PBE run on CuAl2-type Ta2Ni finished: lattice parameter along the a axis = 6.231 Å, unit-cell edge length c = 4.863 Å, calculated density = 14.79 g cm⁻³, mean nearest-neighbor separation = 2.572 Å, closest atom–atom distance = 2.432 Å [observed: a = 6.216, c = 4.872 Å (diffraction)]
PBEsol run on orthorhombic ordered HgS0.2Te0.8 (Imm2) finished: lattice parameter along the a axis = 4.531 Å, b lattice parameter = 22.64 Å, unit-cell edge length c = 6.353 Å
PBE run on tetragonal MoN (I4/mmm) finished: lattice parameter along the a axis = 2.848 Å, unit-cell edge length c = 11.94 Å, calculated density = 7.539 g cm⁻³, mean nearest-neighbor separation = 2.078 Å, closest atom–atom distance = 2.078 Å [observed: MoN (phase not stated): density 9180 kg/m³]
PBE run on Cs2SnI6 (Fm-3m) finished: lattice parameter along the a axis = 12.05 Å, calculated density = 4.353 g cm⁻³, mean nearest-neighbor separation = 3.211 Å, closest atom–atom distance = 2.912 Å [observed: a = 11.534 Å (10 K, time-of-flight neutron powder diffraction)]
r2SCAN run on rhombohedral CaSiGe (R3m) finished: lattice parameter along the a axis = 3.901 Å, unit-cell edge length c = 15.80 Å, calculated density = 3.368 g cm⁻³, mean nearest-neighbor separation = 2.680 Å, closest atom–atom distance = 2.475 Å
PBE+D3(BJ) run on demicheleite-(Br) (BiSBr) (Pnma), Sn substituting for Bi, 1 in 8 finished: lattice parameter along the a axis = 8.206 Å, b lattice parameter = 4.043 Å, unit-cell edge length c = 9.687 Å, doped-site bond distance d_avg, averaged over the 5 nearest neighbours = 2.747 Å, ΔV_atom/V_atom = -0.086 %
PBE run on HfTiC2 (Pmmn), Mn substituting for Ti, 1 in 8 (remark: doubtful: a missing or small moment may come from starting with too little spin, or none) finished: lattice parameter along the a axis = 3.171 Å, b lattice parameter = 4.508 Å, unit-cell edge length c = 6.324 Å, doped-site bond distance d_avg, averaged over the 6 nearest neighbours = 2.194 Å, ΔV_atom/V_atom = -1.039 %
PBE run on Al2PAs (P3m1), Se substituting for P, under +1.2% of biaxial strain in the (0001) plane, 1 in 9 finished: lattice parameter along the a axis = 4.011 Å, unit-cell edge length c = 6.474 Å, doped-site bond distance d_avg, averaged over the 4 nearest neighbours = 2.573 Å, ΔV_atom/V_atom = -0.183 %
PBEsol run on L10 PdNi finished: lattice parameter along the a axis = 2.663 Å, unit-cell edge length c = 3.554 Å, calculated density = 10.88 g cm⁻³, mean nearest-neighbor separation = 2.589 Å, closest atom–atom distance = 2.589 Å
r²SCAN+D3(BJ) run on monoclinic Hf2ZrS4Se2 (C2/m), arsenic at the selenium position, doped with 16.7% arsenic finished: lattice parameter along the a axis = 13.42 Å, b lattice parameter = 3.666 Å, unit-cell edge length c = 8.697 Å, doped-site bond distance d_avg, averaged over the 3 nearest neighbours = 2.661 Å, ΔV_atom/V_atom = -1.453 %
PBEsol run on orthorhombic Ru2CoCu (Pmmm) (remark: doubtful) finished: lattice parameter along the a axis = 2.564 Å, b lattice parameter = 3.667 Å, unit-cell edge length c = 5.133 Å, calculated density = 11.17 g cm⁻³, mean nearest-neighbor separation = 2.533 Å, closest atom–atom distance = 2.502 Å
PBE run on monoclinic Nb2V2CN3 (Cm) finished: lattice parameter along the a axis = 10.11 Å, b lattice parameter = 3.057 Å, unit-cell edge length c = 5.291 Å, calculated density = 7.054 g cm⁻³, mean nearest-neighbor separation = 2.056 Å, β (conventional cell) = 100.4 deg